First-principles data

Crystal  Symmetry  Functional  Volume [Å³ per atom]  measured
matlockite-type BaIF  P4/nmm  r2SCAN+rVV10  28  volume 28.74 Å³/atom (diffraction)